SnGePb4 in P3m1, at 1 GPa / DFT-r2SCAN / cell volume per atom 36.5 A^3/atom
ZnSe in No. 194 / PET-OMAD-S+D3(BJ) (machine-learned potential) / cell volume per atom 17.8 A^3/atom [lab value: ZnSe (F-43m): volume 22.76 Å³/atom (diffraction)]
AgW in Pm-3m / DFT-PBEsol / cell volume per atom 16.0 A^3/atom
Mn₂OF₃ in No. 74 / PBE+U / cell volume per atom 12.5 A^3/atom
CaC₆ in No. 221 / DFT (LDA) / cell volume per atom 8.4 A^3/atom
Ni3Cu3Sn2 in Amm2, +2.4% biaxial strain in the (001) plane / MACE-MPA-0 (machine-learned potential) / cell volume per atom 14.0 A^3/atom
19H-SiC in P3m1, +3% biaxial strain in the (0001) plane / DFT-r2SCAN / cell volume per atom 10.9 A^3/atom [lab value: unstrained SiC (P3m1): volume 10.34 Å³/atom (diffraction)]
YInF₆ in No. 123, -1.5% isotropic strain within the (110) plane / PET-MAD-S 1.6 (machine-learned potential) / cell volume per atom 18.8 A^3/atom
Ru₂GeSi in No. 123 / MACE-MPA-0 (machine-learned potential) / cell volume per atom 13.2 A^3/atom
berndtite (SnS₂) in No. 164 / PBE+D3 / cell volume per atom 23.3 A^3/atom
CuGaO2 in R3m, +0.75% uniaxial strain along [11-20] / MACE-MPA-0 (machine-learned potential) / cell volume per atom 12.6 A^3/atom [lab value: unstrained CuGaO2 (R-3m): volume 11.32 Å³/atom (diffraction)]
SnSi3Ge4 in P-4m2, -0.8% uniaxial strain along [001] / DFT-r2SCAN / cell volume per atom 22.9 A^3/atom
CoPt in No. 221 / DFT-PBE / cell volume per atom 13.7 A^3/atom [lab value: CoPt (P4/mmm): volume 13.34 Å³/atom (diffraction)]
SrPbTi₂O₆ in No. 123, +0.75% isotropic strain within the (001) plane / DFT-PBEsol / cell volume per atom 12.0 A^3/atom
KYSn₂O₆ in No. 121 / MACE-MPA-0+D3(BJ) (machine-learned potential) / cell volume per atom 13.0 A^3/atom
MnS in No. 36, +0.5% [001] uniaxial strain / DFT-PBEsol / cell volume per atom 19.4 A^3/atom [lab value: unstrained MnS (F-43m): volume 21.95 Å³/atom (diffraction)]